crystal	space group	system	functional	remark	result	measured
Mn3CoRuGe3	P6322	-	r2SCAN	-	DOS within ~0.4 eV of E$_{F}$ 0.634 states/eV per atom; spin polarization near the Fermi level -45.96 %; maximum site-projected spin moment 3.519 μ_B	-
Ni$_{2}$AgCu$_{3}$	P4/mmm	-	EAM (force field)	doubtful: it relaxed to a cell whose proportions differ from the given one's by over 8%	arithmetic mean of the Voigt and Reuss shear moduli 38.97 GPa; Young's modulus E in the Hill approximation 104.9 GPa; elastic constant C$_{11}$ 173.0 GPa; elastic constant C$_{12}$ 55.31 GPa; elastic constant C$_{13}$ 102.9 GPa; elastic constant C$_{33}$ 167.8 GPa	-
GaSnBi	I4mm	-	HSE06	-	DOS within ~0.2 eV of E$_{F}$ 0.388 states/eV per atom; average band velocity magnitude at E$_{F}$ 13.25 10⁵ m/s	-
SrAg2GeS2Se2	P1	-3% biaxial strain in the (010) plane	MACE-MPA-0 (machine-learned potential)	-	atomic volume 24.4 Å^3/atom	-
WFe$_{2}$Pt	I$\bar{4}$m2	-	r2SCAN	doubtful	ΔH$_{f}$ -0.02 eV per atom	-
FeSi-type RuSi	-	uniaxially strained by +2.4% along [110], zero transverse strain	N12-SX	-	computed bandgap energy 0.83 eV	unstrained RuSi (P213): band gap 0.26 eV (electrical transport)
AlB4N2P3	R3m	-	r2SCAN+rVV10	-	atomic volume 10.6 Å^3/atom	-
Ga$_{3}$SbN$_{2}$As$_{2}$	Pm	in the Ga$_{3}$AlN$_{2}$As$_{2}$ lattice	PBEsol	-	DOS within ~0.2 eV of E$_{F}$ 0.244 states/eV per atom	-
TiBr$_{2}$Cl	Ama2	-	r2SCAN+rVV10	-	ΔH$_{f}$ -1.76 eV per atom	-
Fe$_{5}$Co$_{4}$Pt	P4/mmm	+2.4% strain applied along the [001] axis	PET-OMat-S (machine-learned potential)	-	strain energy E$_{s}$ 2.307 meV/atom; σ (uniaxial, tension positive) 2.649 GPa	-
Ti$_{3}$ZrBi$_{2}$P$_{2}$	P3m1	-	PET-OMat-S (machine-learned potential)	without LO-TO splitting	ω$_{max}$(Γ) 394 1/cm	-
Sb4AlN3As2	Cm	-	PBEsol	-	DOS within ~0.2 eV of E$_{F}$ 0.177 states/eV per atom	-
FeWSe$_{4}$	P2/c	-	PET-OMat-S (machine-learned potential)	-	atomic volume 18.7 Å^3/atom	-
EuZn	Pnma	-	r2SCAN	doubtful: it relaxed to a cell whose proportions differ from the given one's by over 8%	DOS within ~0.4 eV of E$_{F}$ 2.005 states/eV per atom; spin polarization near the Fermi level 71.45 %; arithmetic mean of the Voigt and Reuss shear moduli 12.46 GPa; Young's modulus E in the Hill approximation 33.12 GPa; maximum site-projected spin moment 7.029 μ_B; Voigt-Reuss-Hill Poisson ratio ν$_{VRH}$ 0.329	-
CuMn$_{2}$Se$_{4}$	C2/m	-	PBEsol+SOC	doubtful: the result may owe much to the strain of another method's geometry	magnetic moment 1.00 μB/atom	-
Ce$_{2}$ZnNiN	P4/mmm	-	MACE-MPA-0 (machine-learned potential)	-	B$_{0}$ 87 GPa	-
HfCo$_{2}$Ni$_{2}$Al$_{3}$	P$\bar{4}$m2	in the HfCo$_{2}$Ni$_{2}$Ga$_{3}$ lattice	TASK	-	DOS within ~0.2 eV of E$_{F}$ 0.675 states/eV per atom	-
Sr$_{2}$GeO$_{4}$	Fddd	-0.8% strain applied along the [100] axis	LDA	-	computed E$_{g}$^dir 3.508 eV	-
NbMnC	P-62m	-	PBEsol	-	ΔH$_{f}$ -0.35 eV per atom	-
Li$_{5}$Ir$_{6}$Al	Immm	in the Mg$_{5}$Ir$_{6}$Al lattice	N12	-	DOS within ~0.4 eV of E$_{F}$ 1.125 states/eV per atom	-
Ga$_{2}$ScB$_{2}$N$_{5}$	R3m	in the Ga$_{2}$AlB$_{2}$N$_{5}$ lattice	r2SCAN	-	computed E$_{g}$^dir 3.166 eV	-
UNiSb	P6$_{3}$/mmc	-	PBEsol	doubtful: this method may have relaxed the cell to another structure than the given one	DOS within ~0.2 eV of E$_{F}$ 1.464 states/eV per atom	-
Fe$_{3}$Co$_{3}$PdNi$_{5}$	Pmm2	under 16 GPa pressure	SOGGA	-	magnetic moment 1.36 μB/atom	-
Ag$_{7}$Al	Fm$\bar{3}$m	-	SG4	-	DOS within ~0.2 eV of E$_{F}$ 0.208 states/eV per atom	-
cubic perovskite LaFeO$_{3}$	-	-	revTPSS	-	magnetic moment 0.57 μB/atom	LaFeO3 (orthorhombic perovskite, Pnma): saturation moment per atom 0.0088 μB (single crystal, in a saturating field, weak ferromagnetic moment of canted antiferromagnet)
Ti$_{2}$Pt$_{3}$S$_{4}$Se$_{6}$	P3m1	-	rev-vdW-DF2	-	atomic volume 20.6 Å^3/atom	-
Zr$_{2}$Pd$_{2}$InP	I$\bar{4}$2d	biaxially strained by +2.25% in the (100) plane	PBEsol	-	computed E$_{g}$^dir 0.402 eV	-
LaScAl$_{2}$O$_{6}$	P4/mmm	-	r2SCAN+rVV10	-	computed bandgap energy 2.38 eV	-
Li$_{2}$CoCrO$_{4}$	C2/m	uniaxially strained by +1.5% along [001], zero transverse strain	PBEsol	-	magnetic moment 0.00 μB/atom	-
Sn$_{3}$Br$_{4}$I$_{2}$	P$\bar{3}$m1	biaxially strained by +2% in the (0001) plane	HSE06	-	computed E$_{g}$^dir 2.636 eV	-
Lu$_{2}$O$_{3}$	Cmcm	biaxially strained by -3% in the (010) plane	HSE06	doubtful	optical absorption threshold at 10 per micron 5.292 eV	-
MgHg3S4	R3m	-	r2SCAN	-	conduction-band effective mass 0.06 m₀	-